DFT results

Compound, Space group, System, experiment, Functional, Remark, Result
PbSn2O6, "P4_2/mnm, #136", (210) slab, -, r²SCAN, -, γ_surf 1.4 J/m^2
Ta5Sn2C4, "P-3m1, #164", -, -, r²SCAN, -, density 12.16 g/cc; E_hull (compound itself excluded from the hull) 102 meV per atom; cohesion energy 7.46 eV/atom; density of states at the Fermi level 0.57 per eV per atom
Ga2O3, Ia-3, -, "Ga2O3 (C2/m): formation enthalpy -1089 kJ/mol (298 K, Kubaschewski thermochemical tables)", HSE, -, heat of formation -1.9 eV/atom
NiAu2Pb6, "P-62m, #189", -, -, r²SCAN, -, G-modulus 17 GPa; Young modulus 48 GPa
BaCu2SnS4, "P3_121, #152", -, -, r²SCAN, -, cell volume per atom 23 A^3/atom
Er4Co2NiSi3I, "P-6m2, #187", -, -, r²SCAN, -, density 8.02 g/cc; E_hull (compound itself excluded from the hull) 43 meV per atom; density of states at the Fermi level 0.41 per eV per atom
Nb5Ge3B, "P6_3/mcm, #193", pH: 7, -, "a Pourbaix diagram (r²SCAN, with tabulated energies of ions and oxides)", -, "energy above the Pourbaix hull at pH = 7 and E = 1.23 V 7.02 eV/atom; proportion of atoms other than O and H forming aqueous or gaseous species at 1.23 V and pH 7 44 %; PBR based on oxygen-containing solid products (pH 7, 1.23 V) 1.5"
CrZr2VN4, "Imma, #74", -, -, r²SCAN, -, density 6.68 g/cc; E_hull (compound itself excluded from the hull) 104 meV per atom; cohesion energy 6.26 eV/atom; density of states at the Fermi level 0.20 per eV per atom
beta-CsBiS2, -, -, -, r²SCAN, -, bulk elastic modulus 18 GPa
Lu2Cu2O2(OH)SeS, "R-3m, #166", -, -, r²SCAN+D4, -, heat of formation -2.1 eV/atom
Mn2Cr(BO3)3, C2/c, -, -, HSE, -, calculated energy band gap 2.9 eV
Hf2MnHg2, "I4/mmm, #139", -, -, r²SCAN, -, G-modulus 29 GPa; Young modulus 81 GPa
MnZn6In16PbSn8Sb32, P-42m, -, -, r²SCAN+rVV10, -, heat of formation -0.1 eV/atom
MgNbRhZn, F-43m, -, -, r²SCAN, -, net magnetic moment μ 0.0 μB per atom
RbGaSe2, "C2/c, #15", As-for-Se substitution, -, "the study of a defect (r²SCAN, against HSE06's band edges)", -, ΔH_f of the defect at E_F = E_VBM + E_g/2 in its most favorable growth limit 0.98 eV; acceptor PL peak energy 0.96 eV
PbYO, "P4/nmm, #129", -, -, r²SCAN, -, net magnetic moment μ 0.0 μB per atom
Sr2P, "R-3m, #166", (0001) slab, -, r²SCAN, -, E_vac − E_F 2.8 eV
AlN, "F-43m, #216", -, "AlN (P63mc): shear modulus 127 GPa (ceramic), Young's modulus 310 GPa (ceramic, 99.8% purity)", r²SCAN, -, G-modulus 132 GPa; Young modulus 328 GPa
La2TiIrO6, "P2_1/c, #14", (100) slab, -, r²SCAN, -, γ_surf 0.7 J/m^2
Mg2Ta2C3, "R-3m, #166", -, -, DFT-LDA, -, density 8.45 g/cc; E_hull (compound itself excluded from the hull) 133 meV per atom; density of states at the Fermi level 0.25 per eV per atom
BiHgF8, P-1, (011) surface, -, r²SCAN+rVV10, a learned potential puts a cut that couldn't be used 0.08 J/m² lower, ionization energy (IE) calculated with a semilocal XC functional 9.79 eV; semi-local DFT electron affinity (EA) 8.00 eV
CsLi2ScO3, Ama2, -, -, r²SCAN, -, net magnetic moment μ 0.0 μB per atom
Cu9O8(O2), P-1, -, -, r²SCAN+U+rVV10, -, heat of formation -0.7 eV/atom
TiTaCo2SiP, "P-4m2, #115", -, -, r²SCAN+rVV10, -, calculated energy band gap 1.4 eV
CuZnScS3, R3m, -, -, "an optimally tuned hybrid (PBE-based, with a spin-orbit correction)", -, calculated difference between the minimum direct gap and the fundamental gap with the optimally tuned hybrid functional 0.62 eV
Cs2Hg, "P-3m1, #164", -, -, r²SCAN+rVV10, -, density 3.70 g/cc; cohesion energy 0.86 eV/atom; density of states at the Fermi level 0.538 per eV per atom
Y3MgNi2Bi4, "R3m, #160", "(01-12) slab, non-spin-polarized", -, r²SCAN+rVV10, -, γ_surf 1.1 J/m^2
CsNa2Ti30Mo6N39, "P-3, #147", -, -, r²SCAN, -, heat of formation -1.6 eV/atom
CdIn2SnN4, Pc, -, -, HSE, -, calculated direct band gap 0.67 eV; calculated energy gap including spin-orbit interaction 0.67 eV
BaGeSe2, "Pbcm, #57", -, -, r²SCAN, -, heat of formation -1.3 eV/atom
RbYPt4, R-3m, -, -, GGA-PBEsol, -, specific surface energy of the easiest face in its most favourable termination 0.27 J/m^2; work function of the most stable termination of the lowest-energy surface 1.48 eV
NbSb31O48, "P1, #1", -, -, r²SCANh, -, calculated energy gap including spin-orbit interaction 1.48 eV; density 5.67 g/cc; E_hull (compound itself excluded from the hull) 50 meV per atom